Calculations on Ge9Si (R3m) (-3.6% biaxial strain in the (0001) plane) with GGA-PBEsol yield a volume per atom of 21.2 Å^3/atom.

Calculations on Cu2CoSnS4 (Fmm2) (+1% uniaxial strain along [001]) with GGA-PBEsol yield a volume per atom of 18.7 Å^3/atom. In the lab, unstrained Cu2CoSnS4 (I-42m) shows a volume of 19.63 Å³/atom (diffraction).

Calculations on Mn3Co3AsSbP (P-6) with PET-OMat-S (machine-learned potential) yield a volume per atom of 13.3 Å^3/atom.

Calculations on Mg3GdNi8 (R3m) with PBE+U yield a volume per atom of 13.8 Å^3/atom.

Calculations on Hf3VO8 (Amm2) with LDA yield a volume per atom of 10.1 Å^3/atom.

With GGA-PBE, we obtain for ZrTaNbN3 (Imm2) (+0.5% uniaxial strain along [100]) a volume per atom of 11.2 Å^3/atom.

With PET-OMAD-S (machine-learned potential), we obtain for HfZrTiN3 (Imm2) (-1% biaxial strain in the (001) plane) a volume per atom of 10.7 Å^3/atom.

With SevenNet-l3i5 (machine-learned potential), we obtain for BaSrZrTiO6 (I-4) a volume per atom of 13.8 Å^3/atom.

Calculations on Ga3N2P (P3m1) with GGA-PBEsol yield a volume per atom of 14.0 Å^3/atom.

Calculations on Ba2LaCu3O7 (Pmmm) (+3% biaxial strain in the (001) plane) with PET-MAD-S 1.6 (machine-learned potential) yield a volume per atom of 14.3 Å^3/atom.

Calculations on H2CdGeO4 (Pm) with MACE-MPA-0 (machine-learned potential) yield a volume per atom of 9.4 Å^3/atom.

Calculations on bcc Na with LDA yield a volume per atom of 34.8 Å^3/atom. In experiments on it, the volume is 39.49 Å³/atom (293 K, diffraction).

Calculations on ordered Sn0.25Ge0.75Te (Cmmm) with SevenNet-0 (machine-learned potential) yield a volume per atom of 28.5 Å^3/atom.

Calculations on rocksalt GaAs with PET-MAD-S 1.6 (machine-learned potential) yield a volume per atom of 18.9 Å^3/atom. Measurements on GaAs (F-43m) find a volume of 22.59 Å³/atom (diffraction).

With PET-MAD-S 1.6 (machine-learned potential), we obtain for CaAgAs (P-62m) (+0.8% biaxial strain in the (0001) plane) a volume per atom of 21.6 Å^3/atom. Measurements on unstrained CaAgAs (P-62m) find a volume of 21.32 Å³/atom (diffraction).

Calculations on beta-Y2Si2O7 with MACE-MPA-0 (machine-learned potential) yield a volume per atom of 13.5 Å^3/atom. Experimentally, Y2Si2O7 (C2/m) has a volume of 12.91 Å³/atom (100 K, diffraction).